{"formula": "GdAsO4", "sg": "I41/amd", "xc": "DFT-r2SCAN", "average volume per atom [Å³ per atom]": 14}
{"formula": "MgScNO", "sg": "P4/mmm", "case": "at 6 GPa", "xc": "DFT-r2SCAN", "average volume per atom [Å³ per atom]": 10}
{"formula": "orthorhombic perovskite magnesium titanate", "experiment": "MgTiO3 (R-3): volume 10.25 Å³/atom (diffraction)", "xc": "DFT-r2SCAN", "average volume per atom [Å³ per atom]": 10}
{"formula": "La2Ag3Ga", "sg": "Cm", "xc": "vdW-DF2", "remark": "doubtful", "average volume per atom [Å³ per atom]": 27}
{"formula": "Nb6IrPd", "sg": "I4/mmm", "xc": "DFT-HSE06", "average volume per atom [Å³ per atom]": 17}
{"formula": "Sn5SiP6", "sg": "Cm", "xc": "r²SCAN+D3(BJ)", "average volume per atom [Å³ per atom]": 25}
{"formula": "Pb3SnS2Se2", "sg": "R-3m", "xc": "MACE-MPA-0 (machine-learned potential)", "average volume per atom [Å³ per atom]": 28}
{"formula": "YZn2Ga2", "sg": "I4/mmm", "xc": "DFT-r2SCAN", "average volume per atom [Å³ per atom]": 18}
{"formula": "NaAlSe2", "sg": "R-3m", "experiment": "NaAlSe2 (C2/c): volume 24.88 Å³/atom (diffraction)", "xc": "r²SCAN+D3(BJ)", "average volume per atom [Å³ per atom]": 20}
{"formula": "ScInS2", "sg": "P6_3/mmc", "xc": "HSE03", "average volume per atom [Å³ per atom]": 23}
{"formula": "calcium scandate (CaSc2O4)", "sg": "P2_1/m", "experiment": "CaSc2O4 (Pnma): volume 11.80 Å³/atom (diffraction)", "xc": "DFT-r2SCAN", "average volume per atom [Å³ per atom]": 13}
{"formula": "SnPb3STe3", "sg": "Pmm2", "xc": "B3LYP", "average volume per atom [Å³ per atom]": 35}
{"formula": "Mg2Ga2O5", "sg": "R3m", "xc": "DFT-HSE06", "average volume per atom [Å³ per atom]": 11}
{"formula": "B2NP", "sg": "P-4m2", "case": "+2% uniaxial strain along [001]", "xc": "PET-OMat-S (machine-learned potential)", "average volume per atom [Å³ per atom]": 9}
{"formula": "In4NP2Bi", "sg": "Pmm2", "xc": "N12", "average volume per atom [Å³ per atom]": 25}
{"formula": "GaBNAs", "sg": "P-6m2", "case": "at 1 GPa", "xc": "r²SCAN+D3(BJ)", "average volume per atom [Å³ per atom]": 16}
{"formula": "VGeO4", "sg": "I-4", "xc": "DFT-r2SCAN", "average volume per atom [Å³ per atom]": 18}
{"formula": "Li3YSc2S3Te3", "sg": "P31m", "case": "+1.6% biaxial strain in the (10-10) plane", "xc": "DFT-HSE06", "average volume per atom [Å³ per atom]": 25}
{"formula": "SnGeS3", "sg": "R-3", "experiment": "SnGeS3 (P21/c): volume 24.47 Å³/atom (diffraction)", "xc": "r²SCAN+rVV10", "remark": "doubtful: it relaxed to a cell whose proportions differ from the given one's by over 8%", "average volume per atom [Å³ per atom]": 24}
{"formula": "Ti2AlCu", "sg": "P4/mmm", "xc": "EAM (force field)", "remark": "doubtful: it relaxed to a cell whose proportions differ from the given one's by over 8%", "average volume per atom [Å³ per atom]": 16}
{"formula": "Ba3Mg2Zn", "sg": "P4/mmm", "xc": "DFT-PBEsol", "average volume per atom [Å³ per atom]": 37}
{"formula": "YbHgSn", "sg": "P6_3mc", "xc": "MACE-MPA-0 (machine-learned potential)", "average volume per atom [Å³ per atom]": 26}
{"formula": "LiRhAl2", "sg": "Fm-3m", "experiment": "volume 13.35 Å³/atom (diffraction)", "xc": "PET-OMat-S (machine-learned potential)", "average volume per atom [Å³ per atom]": 14}
{"formula": "CoNi8", "sg": "I4/mmm", "xc": "DFT-r2SCAN", "average volume per atom [Å³ per atom]": 11}
{"formula": "PdMn7", "sg": "Fm-3m", "case": "-2% biaxial strain in the (001) plane", "xc": "DFT-r2SCAN", "remark": "doubtful", "average volume per atom [Å³ per atom]": 15}
{"formula": "Ca3Y", "sg": "Pm-3m", "xc": "rev-vdW-DF2", "average volume per atom [Å³ per atom]": 38}
{"formula": "DyYV2O8", "sg": "I-4m2", "xc": "DFT-r2SCAN", "average volume per atom [Å³ per atom]": 13}
{"formula": "CoPdAs", "sg": "F-43m", "xc": "DFT-HSE06", "remark": "doubtful: a missing or small moment may come from starting with too little spin, or none", "average volume per atom [Å³ per atom]": 14}
{"formula": "TaNb2Au6", "sg": "R-3m", "case": "at 4 GPa", "xc": "DFT-r2SCAN", "average volume per atom [Å³ per atom]": 17}
{"formula": "ordered BaS0.5Se0.5", "sg": "P4/mmm", "xc": "PET-MAD-S 1.6+D3(BJ) (machine-learned potential)", "average volume per atom [Å³ per atom]": 34}
{"formula": "CdZn2S3", "sg": "Imm2", "xc": "vdW-DF3-opt2", "average volume per atom [Å³ per atom]": 21}
{"formula": "LaNiAs", "sg": "P6_3/mmc", "xc": "PBEsol+U", "average volume per atom [Å³ per atom]": 20}